Calculated properties

With PET-OMat-S (machine-learned potential), we obtain for a (11-20)-oriented P2-NaCoO2 surface (film thickness 4.4 Å) a surface energy per unit area of 0.98 J m⁻².

Calculations on a (100)-oriented wurtzite-derived MgGeN2 surface (film thickness 5.5 Å) with PBEsol yield a ⟨dNN⟩ of 1.827 Å, a film thickness (nucleus to nucleus) of 3.753 Å and a minimum atomic pair distance r_min of 1.766 Å.

Calculations on RbSrCO3F [No. 187] with r2SCAN+D3(BJ) yield a mean atomic volume of 16.4 Å³ per atom. Experiment gives RbSrCO3F (P-6m2) a volume of 16.65 Å³/atom (293 K, diffraction).

Calculations on a (111)-oriented Al surface (film thickness 6.9 Å) with rSCAN yield a workfunction of 3.96 eV. Experiment gives it a work function of 4.24 eV ((111) face, clean surface).

With PBEsol, we obtain for boron replacing silicon (B_Si) (site 2 of 4) in SiO2 [No. 1] (1/8 substitution) a total magnetization of the cell of 1 Bohr magnetons and a largest atomic spin magnetic moment of 0.190 Bohr magnetons.

With PBE, we obtain for a neutral silicon antisite on the zirconium site (Si_Zr) (site 2 of 2) in ordered ZrGe0.5Si0.5O4 [No. 82] (24-atom simulation cell) a mean radial displacement of the defect's first coordination shell (positive outward) of -0.041 Å and a displacement d_max of the most displaced host atom of 0.356 Å.

With PBE, we obtain for a (010)-oriented ordered Ta0.5Nb0.5WMo surface [No. 38] (film thickness 4.5 Å) a workfunction of 4.62 eV.

Calculations on In2GaB3N3P3 [No. 157] with PET-MAD-S 1.6 (machine-learned potential) yield a Hill shear modulus of 74.43 GPa, a modulus of elasticity (Hill average) of 190.7 GPa, a highest zone-center phonon frequency of the computed cell of 874.0 cm^-1 and an E_mix (ref. InBNP and GaBNP, both P3m1) of -2.785 meV per atom.

With PBEsol, we obtain for a (001)-oriented Ni surface (film thickness 3.5 Å) a ⟨dNN⟩ of 2.366 Å, a film thickness (nucleus to nucleus) of 1.613 Å and a minimum atomic pair distance r_min of 2.366 Å.

With PBE+D3(BJ), we obtain for N substituting for S (site 1 of 2) in SnSTe [P3m1] (1 in 8) a substitutional energy of 2.53 eV.

With PBE, we obtain for Ga4Al2N4SbP [No. 8] a D_calc of 4.506 g/cm^3, a ⟨dNN⟩ of 2.017 Å, a cell length a of 14.22 Å, a lattice constant b of 3.373 Å, a c of 8.426 Å and a conventional unit cell angle β of 99.08 degrees.

With HSEsol, we obtain for a (11-20)-oriented NaCrSe2 surface [No. 166] (film thickness 7.6 Å) a largest atomic spin magnetic moment of 3.337 Bohr magnetons.

With PBE, we obtain for a (010)-oriented Pb2Si surface [No. 44] (film thickness 20.8 Å) (remark: doubtful: the cells may differ in a second way, such as a distortion that only some of them made, so their differences needn't come from the stated change) a workfunction of 3.80 eV.

With PBE, we obtain for Sc4CN3 [No. 221] an average DOS within approximately ±0.4 eV of the Fermi level of 0.248 states/eV per atom.

With PBE+D3(BJ), we obtain for a freestanding sheet of ordered Sn0.5Ge0.5STe0.75Se0.25 (remark: doubtful: it includes the strain energy of another functional's geometry) a mixing enthalpy ΔH_mix with respect to SnGeS2Se2 and SnGeS2Te2 in the same 2D structure of 2.474 meV per atom.

Calculations on rock-salt NaCl [Fm-3m] with LDA yield a calculated electronic band gap of 4.60 eV. In the lab, it shows a band gap of 8.6 eV (298 K).